Calculated properties

r²SCAN+rVV10 gives CsCuTe<sub>4</sub> (P2<sub>1</sub>3, cubic) a magnetic moment of 0.00 μB/atom.

r²SCAN+U gives MnV<sub>2</sub>O<sub>4</sub> (I4<sub>1</sub>/a, tetragonal) a volume of 11.1 Å³/atom. Measurements on MnV2O4 (Fd-3m) find a volume of 11.04 Å³/atom (diffraction).